Calculated properties

At the DFT (PBEsol) level, substitutional Cd on the Pd site (next to 2 Ag, 4 Au and 6 Pd) in Pd2AuAg in P2/m (1 in every 16 substituted) shows a lattice constant a of 4.853 Å, a b-axis lattice constant of 2.814 Å, a c of 4.886 Å, a mean distance between the dopant and its 12 nearest neighbours of 2.835 Å and a lattice volume change on a per-atom basis of 0.795 %.
According to DFT (PBEsol), a ferroelectric orthorhombic ZrO2(100) slab (10.5 Å thick film) has an electron affinity of 3.79 eV. In experiments on ZrO2 (phase not stated), the electron affinity is 2.07 eV.
According to DFT (PBEsol), rocksalt HfN in Fm-3m has a density of states within about 0.2 eV of the Fermi energy of 0.302 states/eV per atom and a ⟨v_F⟩ of 10.99 10⁵ m/s.
At the DFT (PBE) level, a neutral Cu interstitial in GaAl2PAs2 in P3m1 (24-atom cell) (remark: doubtful) shows a net μ_spin per cell of 0.222 μ_B and a largest atomic spin magnetic moment of 0.014 μ_B.
At the PBE+D3 level, a MgGeN2(11-20) slab in P3m1 (8.1 Å thick film) shows an electron affinity of 4.22 eV.
According to DFT (PBEsol), InGaSb2 in P3m1 has a cell volume per atom of 31.6 Å^3/atom.
According to PET-OMAD-S (machine-learned potential), Ti2WSi6 in C222 has an E_f of -0.59 eV per atom.
At the PBE+D3(BJ) level, a neutral Se monovacancy (next to 3 W) in WMoSe4 in P-6m2 ((0001)-oriented, in-plane biaxial strain of +0.75%, supercell size 24 atoms) shows a computed largest energy gap near the Fermi level of 0.482 eV and a computed ε(lowest unoccupied) − ε(highest occupied) of 0.482 eV. In experiments on Mo0.5W0.5Se2 (monolayer, P63/mmc), the optical gap is 1.63 eV (monolayer, 12 K, photoluminescence).
According to DFT (r2SCAN), substitutional Ga on the Sn site (next to 2 C and 2 Ge) in SnSi2CGe2 in P1 (1 in every 6 substituted) has a density of states within about 0.4 eV of the Fermi energy of 0.107 states/eV per atom.
According to PBE+D3(BJ), a 2D form of In3GaSe4 in Cm (1L) has an average nearest-neighbor distance of 2.589 Å, a thickness t measured between outermost atomic centres of 5.376 Å, a lattice constant a of 3.956 Å and a b-axis lattice constant of 6.868 Å.
At the DFT (PBE) level, the (101) surface of YCo2B2 in I4/mmm (10.0 Å film) shows a γ_surf of 2.47 J/m^2.
According to DFT (PBE), substitutional Sn on the Ga site in Cu2InGaSe4 in I-4 (1 in every 4 substituted) has a ΔE_sub of 1.14 eV.
According to DFT (r2SCAN), a neutral Sn vacancy in Ti3Sn in Pm-3m (32-atom cell) has a density of states within about 0.4 eV of the Fermi energy of 1.296 states/eV per atom.
At the HSE06@PBE level, a slab model of the (001) surface of MgO (~8 Å thick) shows an electron affinity of 1.34 eV.
According to DFT (PBEsol), the (11-20) surface of θ-TaN in P-6m2 (10.2 Å film) has an average nearest-neighbor distance of 2.156 Å, a vertical distance between the film's topmost and bottommost nuclei of 8.604 Å and a shortest nearest-neighbor distance of 2.052 Å.
According to DFT (PBEsol), a (001) film of TiO2 (about 9 Å thick) has a computed electronic band gap of 2.64 eV.
According to r2SCAN+D3(BJ), MoReS4 in C2/m has a lattice constant a of 25.12 Å, a b-axis lattice constant of 3.147 Å, a c of 5.509 Å, a crystal density of 6.412 g cm⁻³, an average nearest-neighbor distance of 2.381 Å and an interaxial angle β in the conventional cell of 102.5 degrees.
According to DFT (PBE), an InGaNAs(11-20) slab in P3m1 (5.6 Å thick film) has an average nearest-neighbor distance of 2.170 Å, a vertical distance between the film's topmost and bottommost nuclei of 4.789 Å and a shortest nearest-neighbor distance of 1.914 Å.
According to RPBE, HfZrTi2O8 in Pm has a cell volume per atom of 11.5 Å^3/atom.
According to DFT (PBE), Na2CoRuO4 in C2/m has a lattice constant a of 10.95 Å, a b-axis lattice constant of 3.028 Å, a c of 5.298 Å, a crystal density of 5.173 g cm⁻³, an average nearest-neighbor distance of 2.132 Å and an interaxial angle β in the conventional cell of 99.34 degrees.
At the DFT (r2SCAN) level, Ge3Sn2SiN8 in Pm shows a mixing energy relative to Ge3Si3N8 and Ge3Sn3N8 in the Pm structure of 13.68 meV/atom.
At the DFT (r2SCAN) level, substitutional B on the C site in Cr3TaCN3 in P3m1 (1 in every 4 substituted) shows a ΔE_sub of 0.69 eV.
According to MACE-MPA-0 (machine-learned potential), Mo2C in Pbcn has a cell volume per atom of 12.4 Å^3/atom.
According to DFT (PBE), Cd substituting for Ga in FeCoGaAl in P4mm (1 in 8) has a ΔE_sub of 1.96 eV.
At the DFT (PBEsol) level, the neutral H interstitial in NaCl-type CsF (periodic cell with 32 atoms) shows a computed largest energy gap near the Fermi level of 5.152 eV and a computed ε(lowest unoccupied) − ε(highest occupied) of 0.000 eV. When undoped CsF (Fm-3m) is measured, the band gap is 9.8 eV (single crystal, direct).
According to PBEsol+D3, a CuBiSCl2(100) slab in Cmcm (8.0 Å thick film) has an electron affinity of 4.48 eV.
At the DFT (r2SCAN) level, a wurtzite AlP(11-20) slab (11.7 Å thick film) (remark: doubtful: it includes the strain energy of another functional's geometry) shows a γ_surf of 0.94 J/m^2.
At the DFT (r2SCAN) level, Ga6As5N in P31m shows a crystal density of 5.481 g cm⁻³, an average nearest-neighbor distance of 2.242 Å, a lattice constant a of 6.675 Å, a c of 6.335 Å, an average bond length from N to its 4 closest atoms of 2.008 Å and an average bond length from As to its 4 closest atoms of 2.451 Å.
At the DFT (PBE) level, substitutional Si on the Al site (10-fold site) in PtCuAl4 in R-3m (1 in every 16 substituted) shows a density of states within about 0.4 eV of the Fermi energy of 0.334 states/eV per atom.
At the PET-OMat-S (machine-learned potential) level, Fe2CoPd in P4/mmm shows a bulk modulus of 170 GPa.
According to hybrid DFT (HSE06), CuTaS3 in Pnma (remark: doubtful: the step to a band edge, which was taken from another method's bands, may not hold here) has a computed minimum vertical band gap of 1.098 eV. Measurements on it find an optical gap of 1.0 eV (roughly, at an unstated temperature, by diffuse reflectance, on a powder).
At the PW91 level, the (111) surface of δ-TiH2 in Fm-3m (10.2 Å film) shows a computed electronic band gap of 0.00 eV. As measured, bulk TiH2 (Fm-3m) has a band gap of 0 eV (metallic, no gap).